Computed values

With a Pourbaix diagram (r2SCAN, with tabulated energies of ions and oxides), we obtain for L11 PtCu (space group R-3m) a share of its atoms other than O and H that dissolve or leave as gas at pH 1 and 0.8 V of 50 %, a volume of the solids with oxygen that it turns into at pH 1 and 0.8 V, over its own of 0.0 and a driving force to decompose in water at pH 1 and 0.8 V of 0.39 eV per atom.

Calculations on BiPt2O4 (space group I41/a, no. 88) with a Pourbaix diagram (r2SCAN, with tabulated energies of ions and oxides) yield a share of its atoms other than O and H that dissolve or leave as gas at pH 1 and 0.8 V of 33 %, a volume of the solids with oxygen that it turns into at pH 1 and 0.8 V, over its own of 0.0 and a driving force to decompose in water at pH 1 and 0.8 V of 0.12 eV per atom.

With a Pourbaix diagram (r2SCAN, with tabulated energies of ions and oxides), we obtain for PtTe (space group R-3m) a share of its atoms other than O and H that dissolve or leave as gas at pH 1 and 0.8 V of 50 %, a volume of the solids with oxygen that it turns into at pH 1 and 0.8 V, over its own of 0.0 and a driving force to decompose in water at pH 1 and 0.8 V of 0.57 eV per atom.

With a Pourbaix diagram (r2SCAN, with tabulated energies of ions and oxides), we obtain for BiPt6O8 (space group Pm-3, no. 200) a share of its atoms other than O and H that dissolve or leave as gas at pH 1 and 0.8 V of 14 %, a volume of the solids with oxygen that it turns into at pH 1 and 0.8 V, over its own of 0.0 and a driving force to decompose in water at pH 1 and 0.8 V of 0.21 eV per atom.